{"formula": "cubic BiInSrBaSe6", "sg": "F-43m", "xc": "PBE", "V/N [A^3/atom]": 32}
{"formula": "SnGeSe2", "sg": "P4mm", "xc": "PBE", "theoretical Eg^dir [eV]": 0.558}
{"formula": "Mg2Ge2N3Cl3", "sg": "R3", "case": "+1.2% biaxial strain in the (10-10) plane", "xc": "PBEsol", "V/N [A^3/atom]": 15}
{"formula": "CuMgSe2", "sg": "R3m", "case": "-1% uniaxial strain along [0001]", "xc": "PBEsol", "V/N [A^3/atom]": 23}
{"formula": "monoclinic Zn2HgCd3Se6", "sg": "Cm", "case": "at the lattice parameters of Cd3HgZn2S6", "xc": "LAK", "theoretical Eg^dir [eV]": 1.439}
{"formula": "CsCl-type ruthenium aluminide", "case": "uniaxial strain ε = -2.4% along [110]", "xc": "PET-MAD-S 1.6 (machine-learned potential)", "E_strained − E_unstrained [meV per atom]": 7.237, "stress along the uniaxial loading direction (positive for tension) [GPa]": -7.242}
{"formula": "orthorhombic Al2AsSb", "sg": "C222", "xc": "PET-OMat-S (machine-learned potential)", "ΔEf [eV atom⁻¹]": -0.3}
{"formula": "Co2AlPb2", "sg": "P-3m1", "case": "+2% biaxial strain in the (0001) plane", "xc": "LDA", "V/N [A^3/atom]": 18}
{"formula": "antifluorite potassium telluride", "case": "sheared by +6.75% between the [001] and [110] axes", "xc": "AM05", "E_strained − E_unstrained [meV per atom]": 4.246, "τ [GPa]": 0.438}
{"formula": "Y6AlC2Pb", "sg": "P4/mmm", "case": "-3% biaxial strain in the (001) plane, other dimensions held", "xc": "WC", "DOS(EF) [states/eV per atom]": 0.302, "E_strained − E_unstrained [meV per atom]": 31.75, "average of the two in-plane principal stresses (tension taken as positive) [GPa]": -7.842}
{"formula": "α-manganese telluride", "case": "biaxially strained by -3% in the (0001) plane, cell otherwise fixed", "xc": "LDA", "theoretical energy gap [eV]": 0.0, "expt.": "unstrained MnTe (NiAs type, P63/mmc): optical gap = 1.3 eV (approximate value)"}
{"formula": "trigonal Mo2W", "sg": "P-3m1", "case": "uniaxial strain ε = -2.4% along [0001]", "xc": "PBEsol", "V/N [A^3/atom]": 15}
{"formula": "WC-type molybdenum mononitride", "case": "(0001) biaxial strain, ε = -3%", "xc": "WC", "theoretical energy gap [eV]": 0.0, "expt.": "unstrained MoN (P63mc): band gap = 0 eV (a metal, no gap)"}
{"formula": "orthorhombic tungsten tetraboride", "sg": "Immm", "case": "biaxially strained by +1.5% in the (001) plane, cell otherwise fixed", "xc": "PBEsol", "electronic DOS in a window of about ±0.2 eV centered on the Fermi energy [states/eV per atom]": 0.085, "E_strained − E_unstrained [meV per atom]": 8.027, "average of the two in-plane principal stresses (tension taken as positive) [GPa]": 9.796}
{"formula": "CoPdSi", "sg": "F-43m", "xc": "PBEsol", "V/N [A^3/atom]": 13}
{"formula": "trigonal AlGa2N3", "sg": "P3m1", "case": "(0001) biaxial strain, ε = +4.5%", "xc": "PBEsol", "E_strained − E_unstrained [meV per atom]": 57.70, "average of the two in-plane principal stresses (tension taken as positive) [GPa]": 17.29}
{"formula": "tetragonal ZnCdS2", "sg": "P-4m2", "case": "uniaxial strain ε = +1% along [110]", "xc": "PBE", "harmonic average of the effective mass of holes over crystal directions [m_e]": 0.339}
{"formula": "In3Ga3As5Sb", "sg": "Cm", "xc": "PBE", "V/N [A^3/atom]": 28}
{"formula": "monoclinic AlBAs2", "sg": "Cm", "xc": "PBE", "electronic DOS in a window of about ±0.2 eV centered on the Fermi energy [states/eV per atom]": 0.150}
{"formula": "YAlO3", "sg": "Imma", "xc": "GW (G0W0@PBE)", "theoretical energy gap [eV]": 6.4}
{"formula": "hexagonal Cu2ThH2", "sg": "P6/mmm", "xc": "SevenNet-0 (machine-learned potential)", "remark": "without LO-TO splitting", "highest-frequency Γ mode without LO–TO splitting [cm-1]": 1045}
{"formula": "rhombohedral Ga2Pt4MnRe", "sg": "R-3m", "xc": "WC", "net magnetization [μ_B/atom]": 0.6}
{"formula": "monoclinic W2TaN3", "sg": "Cm", "case": "at the lattice parameters of TaNb2N3", "xc": "revTPSS", "electronic DOS in a window of about ±0.2 eV centered on the Fermi energy [states/eV per atom]": 0.454}
{"formula": "tungsten disulfide", "case": "isolated sheet", "xc": "HSE06", "theoretical energy gap [eV]": 0.3}